## SiP [R3m], at 4 GPa
HSE12s results
remark: doubtful: the gap is so narrow that the bands may be crossed or inverted
calculated min. direct gap: 2.464 eV
experimental value: SiP (Cmc21) at ambient pressure: band gap = 1.71 eV

## PdSe2Br6 [P-1], at 1 GPa
r2SCAN+D3(BJ) results
cell parameter a: 4.236 Å
length of lattice vector b: 7.313 Å
c-axis lattice parameter: 8.752 Å
density: 4.803 g/cc
mean NN distance: 2.371 Å
shortest Pd nearest-neighbour distance: 2.410 Å

## Mg2AlNbO6 [Fm-3m]
GGA-PBEsol results
remark: doubtful
harmonic average of the effective mass of holes over crystal directions: 1.408 m0

## WPt2In [P4/mmm]
r²SCAN results
ρλ figure of merit for c-axis transport: 10.74 10⁻¹⁶ Ω m²

## In3AlAs2P2 [Fmm2]
GGA-PBEsol results
transverse sound velocity v_t of the polycrystalline aggregate: 2.593 km s⁻¹
Θ_D (elastic): 293.1 K

## Sc4InAl [Amm2]
GGA-PBEsol results
average volume per atom: 21.5 Å³ per atom

## Au2CuPd2Sn [R3m]
PET-MAD-S 1.6 (machine-learned potential) results
remark: without LO-TO splitting
highest Γ-point phonon frequency: 201 cm-1

## 1T-titanium(IV) sulfide
HSE06+D3(BJ) results
remark: without LO-TO splitting
highest Γ-point phonon frequency: 415 cm-1

## RbSbTe2 [R-3m]
r2SCANh results
calculated band gap: 1.31 eV

## Au3TaSe2Te2 [Cmm2]
MS2 results
remark: doubtful: it includes the strain energy of another functional's geometry
E_f: -0.23 eV/atom

## Hf2WN3 [I4/mmm]
HSE results
E_f: -1.11 eV/atom

## Mg2ZnCdTi2O8 [Imm2]
HSE results
remark: without LO-TO splitting
highest Γ-point phonon frequency: 742 cm-1